{"compound": "KAgZn3O4", "space_group": "Cm", "system": "+2.4% biaxial strain in the (010) plane, other dimensions held", "method": "MACE-MPA-0 (machine-learned potential)", "softest optical mode frequency at q = 0 (negative if unstable) [1/cm]": 41.34}
{"compound": "ordered NaInTe0.5Se1.5", "space_group": "C2, #5", "method": "LAK", "remark": "doubtful: it includes the strain energy of another functional's geometry", "formation energy [eV atom⁻¹]": -0.96}
{"compound": "V5Ir", "space_group": "Cmmm, #65", "method": "hybrid DFT (HSE06)", "formation energy [eV atom⁻¹]": -0.46}
{"compound": "CuGaSTe", "space_group": "P-3m1, #164", "method": "rVV10", "softest optical mode frequency at q = 0 (negative if unstable) [1/cm]": 15.53}
{"compound": "Y2PTe", "space_group": "R-3m", "method": "DFT (LDA)", "density of electronic states g(E) within roughly 0.2 eV on either side of the Fermi level [states/eV per atom]": 0.353, "average Fermi velocity [10⁵ m/s]": 6.264}
{"compound": "Zn3S2Te", "space_group": "P3m1", "method": "DFT (r2SCAN)", "formation energy [eV atom⁻¹]": -0.78}
{"compound": "TiIrCoAl", "space_group": "F-43m, #216", "method": "DFT (LDA)", "cell volume per atom [Å³ per atom]": 12.8}
{"compound": "Ga2AlP2Bi", "space_group": "I-4m2, #119", "method": "hybrid DFT (HSE06)", "theoretical E_gap [eV]": 0.59}
{"compound": "gallium(III) arsenide", "method": "HLE17", "theoretical E_gap [eV]": 0.59, "measured": "band gap = 1.42 eV (zincblende, 300 K, spectroscopic ellipsometry)"}
{"compound": "BaNbBiO6", "space_group": "P312, #149", "method": "DFT (r2SCAN)", "density [g/cm3]": 5.940, "nearest-neighbor distance averaged over all atoms [Å]": 2.096, "cell length a [Å]": 5.521, "lattice constant c [Å]": 5.668, "average distance from the Nb site to its 6 nearest neighbors [Å]": 2.002}
{"compound": "Na2ScInI4Br2", "space_group": "P-1", "method": "DFT (r2SCAN)", "static dielectric constant": 12.5}
{"compound": "NiZrF6", "space_group": "Fm-3m, #225", "system": "(001) biaxial strain, ε = +1.5%", "method": "DFT (PBEsol)", "remark": "without LO-TO splitting", "highest Γ-point phonon frequency [1/cm]": 637}
{"compound": "Ag4Al3", "space_group": "Immm, #71", "system": "(001) biaxial strain, ε = -2%", "method": "vdW-DF-cx", "density of electronic states g(E) within roughly 0.2 eV on either side of the Fermi level [states/eV per atom]": 0.249}
{"compound": "Ti6Al2O", "space_group": "Fm-3m, #225", "method": "DFT (PBEsol)", "G_VRH [GPa]": 57.31, "E_VRH [GPa]": 151.7, "second-order elastic constant C11 [GPa]": 174.5, "second-order elastic constant C12 [GPa]": 128.1, "second-order elastic constant C44 [GPa]": 103.2, "Voigt-Reuss-Hill Poisson ratio ν_VRH": 0.324}
{"compound": "AgCu2SbTe4", "space_group": "I-42m, #121", "system": "(110) biaxial strain, ε = +1.5%", "method": "DFT (PBEsol)", "softest optical mode frequency at q = 0 (negative if unstable) [1/cm]": 40.94}
{"compound": "Cu2HgGeTe2SSe", "space_group": "Cm, #8", "method": "r²SCAN+SOC", "density of electronic states g(E) within roughly 0.2 eV on either side of the Fermi level [states/eV per atom]": 0.052}
{"compound": "HfSn3S7Se", "space_group": "R3m, #160", "method": "DFT (r2SCAN)", "formation energy [eV atom⁻¹]": -0.78}
{"compound": "ordered Ga0.2Al0.8P0.8Sb0.2", "space_group": "R3m, #160", "method": "PET-OMat-S (machine-learned potential)", "G_VRH [GPa]": 40.05, "E_VRH [GPa]": 101.0, "second-order elastic constant C11 [GPa]": 125.2, "second-order elastic constant C12 [GPa]": 44.01, "second-order elastic constant C13 [GPa]": 36.83, "second-order elastic constant C33 [GPa]": 149.6}
{"compound": "LuInP2O8", "space_group": "I-4m2, #119", "method": "vdW-DF", "formation energy [eV atom⁻¹]": -2.45}
{"compound": "stannite CuZn2InS4", "space_group": "I-42m", "method": "DFT (r2SCAN)", "softest optical mode frequency at q = 0 (negative if unstable) [1/cm]": 82.65, "average κL at 300 K [W m⁻¹ K⁻¹]": 13.01, "phonon thermal conductivity perpendicular to the c-axis at 300 K [W m⁻¹ K⁻¹]": 13.06, "phonon thermal conductivity along the c-axis at 300 K [W m⁻¹ K⁻¹]": 12.91, "Tr(κL)/3 at 300 K with zero isotopic mass variance [W m⁻¹ K⁻¹]": 13.20}
{"compound": "Ti2RhPtGa2", "space_group": "P-6m2, #187", "system": "(0001) biaxial strain, ε = +2.4%", "method": "sX-LDA", "theoretical E_gap [eV]": 0.00}
{"compound": "LuScCS", "space_group": "R3m, #160", "method": "hybrid DFT (HSE06)", "softest optical mode frequency at q = 0 (negative if unstable) [1/cm]": 151.3}
{"compound": "Na3TeF", "space_group": "Pm-3m, #221", "system": "P = 6 GPa", "method": "DFT (LDA)", "remark": "without LO-TO splitting", "highest Γ-point phonon frequency [1/cm]": 359}
{"compound": "W2TaAl3", "space_group": "Cmmm, #65", "method": "WC", "remark": "doubtful: it includes the strain energy of another functional's geometry", "formation energy [eV atom⁻¹]": -0.06}
{"compound": "V2MoCu", "space_group": "Fm-3m", "method": "SG4", "formation energy [eV atom⁻¹]": 0.12}
{"compound": "LaZrPd2Ge2", "space_group": "P-3m1", "system": "on the lattice of LaZrNi2Ge2", "method": "DFT (r2SCAN)", "remark": "without LO-TO splitting", "highest Γ-point phonon frequency [1/cm]": 280}
{"compound": "SmSb2O4Br", "space_group": "P4/mmm, #123", "method": "HISS", "theoretical E_gap [eV]": 0.00}
{"compound": "ZrSn2SSe5", "space_group": "P3m1", "system": "on the lattice of TiSn2SSe5", "method": "r²SCAN+rVV10", "theoretical E_gap [eV]": 0.42}
{"compound": "FrCsAgScCl6", "space_group": "F-43m, #216", "method": "N12-SX", "theoretical E_gap [eV]": 4.66}
{"compound": "Hg4PbSe4Te", "space_group": "Imm2, #44", "method": "DFT (r2SCAN)", "theoretical min. direct gap [eV]": 0.181}
{"compound": "ordered In2Sb0.5As2.5", "space_group": "Imm2, #44", "method": "DFT (r2SCAN)", "remark": "without LO-TO splitting", "highest Γ-point phonon frequency [1/cm]": 221}
{"compound": "AuNO2F6", "space_group": "P2/m, #10", "method": "HSE06+D3(BJ)", "B0 [GPa]": 15}